First-principles data

Task: estimate the r2SCAN meta-GGA result for TlRbH2 (P4/mmm).
Answer: mean electron mass 0.23 m_e

Q: What does HSE06@PBE give for tetragonal GeFCl (#129)?
A: The calculated band gap is 3.54 eV.

Q: What does DFT (PBEsol) give for rhombohedral MgMn4O8 (#166)?
A: The density of states within about 0.4 eV of the Fermi level is 0.378 states/eV per atom, the spin polarisation near the Fermi level is -93.63 % and the largest spin moment on one atom is 2.431 μB.

In experiments on unstrained FeSb (hexagonal, P63/mmc), the density is 8.05 g/cm³ (X-ray diffraction).
Q: What does DFT (PBEsol) give for orthorhombic FeSb (#63) ((001) in-plane biaxial strain of +1%)?
A: The lattice constant a is 4.005 Å, the lattice constant b is 6.880 Å, the lattice constant c is 4.943 Å, the density is 8.661 g/cm³, the mean distance to the nearest neighbour is 2.542 Å and the shortest distance from Fe to its first shell of neighbours is 2.472 Å.

Task: estimate the PBE+U result for tetragonal Ba2MnTcO6 (#139).
Answer: largest spin moment on one atom 4.550 μB

Q: What does r2SCAN meta-GGA give for a 2D slab of BiAsSeTe2 (with the lattice vectors of BiInSeTe2) (remark: doubtful)?
A: The ionization energy is 5.56 eV.

Q: What does DFT (PBE) give for monoclinic BiNbSe4 (#8)?
A: The volume is 28.3 Å³/atom.

Q: What does DFT (PBE) give for hexagonal FeBC (#186) ((11-20) in-plane biaxial strain of -0.5%)?
A: The lattice constant a is 2.713 Å, the lattice constant c is 7.448 Å, the density is 5.486 g/cm³, the mean distance to the nearest neighbour is 1.744 Å, the shortest distance from Fe to its first shell of neighbours is 2.022 Å and the longest distance from Fe to its first shell of neighbours is 2.319 Å.

Task: estimate the DFT (PBEsol) result for cubic LiAlH4 (#215) ((110) in-plane biaxial strain of +1.5%).
Answer: energy relative to the unstrained cell 0.385 meV/atom and mean in-plane stress, positive in tension 0.546 GPa

Q: What does DFT (PBEsol) give for cubic TiN (#225) (with the lattice vectors of HfN)?
A: The mean distance to the nearest neighbour is 2.245 Å and the mean distance from the Ti site to its 6 nearest neighbours is 2.245 Å.

Q: What does DFT (PBEsol) give for GaAl3Sb4 (Cm) (remark: doubtful)?
A: The mean electronic relative permittivity is 13.51 and the long-wavelength refractive index (mean over directions) is 3.676.

Q: What does DFT (PBEsol) give for trigonal CdZn3S3Se (#156) (with the lattice vectors of MgZn3S3Se)?
A: The lowest optical phonon at the zone centre (negative if imaginary) is 35.31 cm⁻¹.

When unstrained Bi8Te9 (R-3m) is measured, the volume is 34.02 Å³/atom (diffraction).
Q: What does PET-MAD-S 1.6+D3(BJ) (machine-learned potential) give for rhombohedral Bi8Te9 (#166) (+1.5% [11-20] uniaxial strain)?
A: The volume is 35.0 Å³/atom.

Q: What does r2SCAN+rVV10 give for CaSrTi2O6 (Pmm2)?
A: The calculated smallest direct gap is 2.798 eV.

Task: estimate the PBE+D3(BJ) result for trigonal In3GaSe3S (#156) ((0001) in-plane biaxial strain of +1.5%).
Answer: strain normal to the (0001) plane -0.973 %

Task: estimate the DFT-LDA result for tetragonal La2AlRuO6 (#123) (at 3 GPa).
Answer: change in volume -1.271 %

Q: What does MACE-MPA-0 (machine-learned potential) give for monoclinic LiAgCSe3 (#9)?
A: The energy of formation is -0.05 eV/atom.

Q: What does GFN1-xTB (tight binding) give for monoclinic Ga4P3As (#8) (-1.5% [010] uniaxial strain)?
A: The volume is 22.7 Å³/atom.

As measured, GaAlO3 (alloy, R-3c) has a band gap of 6.45 eV (film, XPS energy-loss onset).
Q: What does HSE06@PBE give for GaAlO3 (Pnma)?
A: The calculated band gap is 4.46 eV.

Q: What does DFT (PBEsol) give for BaSrMo2O6 (Fm-3m)?
A: The energy of formation is -2.52 eV/atom.

Q: What does DFT (PBEsol) give for orthorhombic Fe6Co5Ni (#47) (applied [010]–[100] shear of +3%)?
A: The mean distance to the nearest neighbour is 2.396 Å, the shortest distance from Co to its first shell of neighbours is 2.391 Å and the longest distance from Co to its first shell of neighbours is 2.454 Å.

Q: What does r2SCAN meta-GGA give for cubic NbAg7 (#229)?
A: The energy of formation is 0.40 eV/atom.

Task: estimate the PW91 result for tetragonal Cu3AsSe4 (#121).
Answer: density of states within about 0.2 eV of the Fermi level 0.337 states/eV per atom

Task: estimate the PET-OMAD-S (machine-learned potential) result for trigonal BaSrPt2As2 (#164) (-3% [11-20] uniaxial strain, lateral dimensions fixed).
Answer: energy relative to the unstrained cell 10.00 meV/atom and uniaxial stress, positive in tension -4.507 GPa